DFT results

Task: estimate the r²SCAN+rVV10 result for filled skutterudite Fe₄SrSb₁₂ (remark: doubtful).
Answer: electronic DOS in a window of about ±0.4 eV centered on the Fermi energy 0.372 states/eV per atom and spin polarization around the Fermi energy -80.39 %

Task: estimate the PBEsol result for ZnCoTe₂ in No. 164 (-0.75% [11-20] uniaxial strain).
Answer: volume 19.6 Å3/atom

Q: What does PBE give for Cu in Fm-3m?
A: The bulk modulus is 134 GPa.
Experimentally, it has a bulk modulus of 140 GPa (cold-drawn).

Q: What does HSE06 give for V2S2SeTe in P3m1?
A: The total magnetic moment per atom is 0.35 μB per atom.

Task: estimate the MS2 result for CrTi₂CN₂ in No. 164.
Answer: electronic DOS in a window of about ±0.2 eV centered on the Fermi energy 0.248 states/eV per atom, spin polarization around the Fermi energy -12.67 % and maximum local spin moment 2.444 μ_B

Task: estimate the r²SCAN+rVV10 result for titanium arsenide in No. 194 (-0.5% [1-100] uniaxial strain).
Answer: electronic DOS in a window of about ±0.2 eV centered on the Fermi energy 0.466 states/eV per atom

Q: What does PBE+U give for PtNiLiO₄ in No. 26?
A: The formation enthalpy is -1.34 eV atom⁻¹.

Task: estimate the PET-OMAD-S (machine-learned potential) result for n = 2 Ruddlesden–Popper Ti₂Sr₃O₇ (+2% biaxial strain parallel to (001)).
Answer: volume 13.1 Å3/atom
In experiments on unstrained Ti2Sr3O7 (I4/mmm), the volume is 12.92 Å³/atom (diffraction).

Q: What does PBE give for Al₅Ag₂Co in No. 164 (-0.8% [0001] uniaxial strain)?
A: The electronic DOS in a window of about ±0.2 eV centered on the Fermi energy is 0.453 states/eV per atom, the spin polarization around the Fermi energy is -3.71 %, the maximum local spin moment is 0.673 μ_B, the strain energy is 0.390 meV per atom and the uniaxial normal stress (compression negative) is -0.945 GPa.

Task: estimate the GW (G0W0 from LDA) result for tetragonal BaTiO3 in P4mm.
Answer: calculated E_gap 3.38 eV
In the lab, it shows a band gap of 3.3 eV (n-type).

Task: estimate the PBEsol result for InVLu in No. 42.
Answer: mass per unit volume 9.155 g/cc, mean NN distance 2.891 Å, unit-cell parameter a 4.814 Å, cell length b 4.831 Å and average In-site bond length (14 nearest neighbors) 3.199 Å

Task: estimate the HSE06@PBE result for rubidium trisulfide in No. 36 (+1% biaxial strain parallel to (100), zero out-of-plane strain).
Answer: calculated E_gap 2.33 eV

Q: What does PBE give for ZrVW in Imma (-1% biaxial strain in the (001) plane)?
A: The distance from vanadium to the furthest atom in its first coordination sphere is 2.655 Å and the lattice strain Δd/d_0 of the (001) planes is 1.277 %.

Task: estimate the LDA result for a sheet of HfZrSe4.
Answer: calculated E_gap 0.30 eV

Q: What does EAM (force field) give for Co₃Fe₁₃ in No. 123 (-1.5% biaxial strain parallel to (001))?
A: The volume is 11.5 Å3/atom.

Q: What does LDA give for Ga4Te2SeS in P3m1 (remark: doubtful: it includes the strain energy of another functional's geometry)?
A: The formation enthalpy is -0.40 eV atom⁻¹.

Task: estimate the PBEsol result for SnCdS₃ in No. 155 ([0001], [11-20] shear strain component = +3%).
Answer: mean NN distance 2.552 Å, shortest center-to-vertex distance in the Cd coordination polyhedron 2.542 Å and distance from cadmium to the furthest atom in its first coordination sphere 2.852 Å

Task: estimate the CHGNet 0.3.0 (machine-learned potential) result for V₂ErGdO₈ in No. 119.
Answer: volume 13.9 Å3/atom

Q: What does PBE give for V3CrO8 in C2/m (+1.5% biaxial strain in the (100) plane)?
A: The volume is 10.1 Å3/atom.

Task: estimate the PW91 result for an atomically thin sheet of Sn₃GeSSe₇.
Answer: electron affinity (EA) 5.54 eV

Q: What does rigid-ion Morse (force field) give for Mg5ZnO6 in C2/m (-1.2% uniaxial strain along [100])?
A: The volume is 9.4 Å3/atom.

Q: What does r²SCAN+rVV10 give for BaMoP2O8 in C2/m (-0.8% biaxial strain in the (001) plane) (remark: doubtful: differences from other cells or methods may come from unequal k-meshes, smearings or other settings)?
A: The maximum local spin moment is 1.766 μ_B.
In experiments on unstrained BaMoP2O8 (monoclinic yavapaiite-type, C2/m), the ordered moment is 1.42 μB (for Mo, 1.5 K, neutron powder diffraction).

Q: What does PBE give for WS3 in P4/nmm?
A: The formation enthalpy is -0.11 eV atom⁻¹.

Q: What does GFN1-xTB (tight binding) give for titania in No. 227 (remark: doubtful)?
A: The harmonic average of the effective mass of holes over crystal directions is 2.284 m_e.
Experiment gives TiO2 (anatase, I41/amd) a hole mass of 0.8 m_e (298 K).

Q: What does LDA give for In₂ScN₃ in No. 156 (remark: doubtful)?
A: The harmonic average of the effective mass of holes over crystal directions is 0.710 m_e.

Task: estimate the LDA result for FeSc₂Hf in No. 123.
Answer: mass per unit volume 7.634 g/cc, mean NN distance 2.722 Å, unit-cell parameter a 3.060 Å, lattice parameter c 7.533 Å and average Sc-site bond length (13 nearest neighbors) 2.942 Å

Q: What does PBE give for MgCd5Se5Te in Cm?
A: The calculated E_g (direct) is 0.657 eV.

Q: What does PBE+D3 give for Zn₂CdO₃ in No. 8 (+3% [100] uniaxial strain)?
A: The volume is 13.7 Å3/atom.

Q: What does MACE-MPA-0 (machine-learned potential) give for HfSiN₂O in No. 8 (remark: without LO-TO splitting)?
A: The highest phonon wavenumber at q = 0 (without LO–TO splitting) is 876 cm-1.

Q: What does PBE give for AlZn in No. 8 (+0.5% biaxial strain parallel to (001))?
A: The distance from zinc to the furthest atom in its first coordination sphere is 2.852 Å and the lattice strain Δd/d_0 of the (001) planes is -0.846 %.

Task: estimate the PET-OMat-S (machine-learned potential) result for ordered Cs₀.₇₅Rb₀.₂₅Cl in No. 65.
Answer: volume 36.0 Å3/atom

Q: What does LDA+SOC give for ZnSnS₂ in No. 8?
A: The harmonic average of the effective mass of holes over crystal directions is 0.324 m_e.